Computed values

ordered NbSe₁.₅Te₀.₅ (P3m1), neutral Te antisite on the Se site (Te(Se)) (site 1 of 3), (0001) biaxial strain ε = +1%, 24-atom cell, relative to the pure elements; DFT (LDA) (remark: doubtful: it includes the strain energy of another functional's geometry); E_f: 0.57 eV
beta-TaNO (P2₁/c), (010) face, film 10.1 angstroms in thickness; MACE-MPA-0 (machine-learned potential); surface energy σ: 2.50 J m-2
CsPbBrCl₂ perovskite (P4/mmm); r²SCAN+D3(BJ) (remark: doubtful: it includes the strain energy of another functional's geometry); mixing energy relative to CsPbBr₃ and CsPbCl₃ in the Pm3̄m structure: 1.829 meV per atom
ordered NaAlSi₀.₅Ge₀.₅ (P4mm), neutral Na antisite on the Ge site (Na(Ge)), pure-element reservoirs, 24-atom supercell; BLYP (remark: doubtful: it includes the strain energy of another functional's geometry); E_f: 2.08 eV
TiS2 (P-3m1), sheet, 1 layer; PBE+D3(BJ) (remark: doubtful); density of states N(E) averaged over approximately E_F ± 0.2 eV: 0.152 states/eV per atom
SnGeSi6C8 (Cm); LAK (remark: doubtful: it includes the strain energy of another functional's geometry); mixing energy relative to SnSi₃C₄ and GeSi₃C₄ in the R3m structure: 2.122 meV per atom
GaAl₂N₃ (P3m1), Sn replacing Al (Sn(Al)) (site 2 of 2), site fraction 1/8; DFT-PBEsol (remark: doubtful); total magnetization of the cell: 0.475 Bohr magnetons; maximum atom-resolved spin moment: 0.049 Bohr magnetons
ordered Ge₀.₅SiSn₀.₅C (P3m1); PET-OMat-S (machine-learned potential) (remark: without LO-TO splitting); ω_max(Γ): 764 cm^-1
ZnSiCS (R3m), 2D sheet, number of layers: 2; PBE+D4; density of states N(E) averaged over approximately E_F ± 0.2 eV: 0.228 states/eV per atom
B1 lead selenide; DFT-PBEsol; arithmetic mean of the Voigt and Reuss shear moduli: 29.43 GPa; polycrystalline Young's modulus (Hill): 74.66 GPa; second-order elastic constant C11: 135.3 GPa; second-order elastic constant C12: 12.98 GPa; second-order elastic constant C44: 17.16 GPa; polycrystalline Poisson's ratio ν (Hill average): 0.269 [experiment: shear modulus = 25.3 GPa (300 K, from measured sound speeds, ultrasonic pulse-echo), Young's modulus = 64.8 GPa, C11 = 123.7 GPa (rock salt, 298 K), C12 = 19.3 GPa (300 K), C44 = 16 GPa (cubic), Poisson's ratio = 0.291 (isotropic average of measured elastic constants)]
ordered CoGe₀.₅Si₀.₅ (P2₁), neutral vacancy on the Ge sublattice (V(Ge)) (next to 7 Co, 3 Ge and 3 Si), 32-atom simulation cell; DFT-PBEsol (remark: doubtful: the moment doesn't fit the electron count, so bands are partly filled on this k-mesh); computed HOMO-LUMO energy gap ΔE_HL: 0.000 eV
HfZr4CN4 (R3m); DFT-r2SCAN; density of states N(E) averaged over approximately E_F ± 0.4 eV: 0.289 states/eV per atom
Hf₂CoCuGe₂ (R3m), Ni replacing Co (Ni(Co)), site fraction 1/4; DFT-PBE; computed maximum bandgap in the neighbourhood of the Fermi energy: 0.694 eV; computed HOMO-LUMO energy gap ΔE_HL: 0.000 eV
Ga₂AlP₂Sb (P3m1); DFT-PBEsol; average volume per atom: 22.8 Å³ per atom
rock-salt titanium nitride (Fm3̄m); PW91; density of states N(E) averaged over approximately E_F ± 0.2 eV: 0.409 states/eV per atom; mean Fermi speed: 7.227 10⁵ m/s
Al5P3As2 (Imm2); DFT-PBE; lattice parameter a: 3.958 Å; cell length b: 19.78 Å; unit-cell parameter c: 5.592 Å; ρ: 2.865 g/cm³; avg. NN distance r_NN: 2.404 Å; minimum atomic pair distance r_min: 2.387 Å
Pt3Ge2 (Cmcm), (100) surface, 7.1 Å film; PET-OMAD-S (machine-learned potential); surface energy σ: 1.21 J m-2
VW₂Si₆ (C2/m); DFT-PBE; formation energy per atom: -0.38 eV atom⁻¹
BaPd2SbBi (Pmm2), (010) surface, 17.1 Å film; DFT-PBE; computed E_g: 0.00 eV
MgZn3O4 (P3m1), neutral Mg vacancy, 32-atom cell; DFT-r2SCAN (remark: doubtful: the moment doesn't fit the electron count, so bands are partly filled on this k-mesh); total magnetization of the cell: 1.722 Bohr magnetons; maximum atom-resolved spin moment: 0.329 Bohr magnetons
InAlO3 (R32), Cd substituting for Al, 25% Cd; DFT-PBE; lattice parameter a: 5.312 Å; unit-cell parameter c: 14.14 Å; ⟨d_NN⟩ (dopant site, 6-fold coordination): 2.298 Å; volumetric strain based on volume per atom: 5.891 %
BiSbSeS₂, 2D sheet; DFT-PBE; valence band maximum below the vacuum level: 5.80 eV
lithium nitride hydride (I4₁/a), (110) face, film 5.1 angstroms in thickness; PBE+D2 (remark: doubtful: it includes the strain energy of another functional's geometry); surface energy σ: 1.11 J m-2
CaMnBi2 (P4/nmm), (100) surface, 9.1 Å film; DFT-r2SCAN (remark: not the ground state); electron work function: 3.80 eV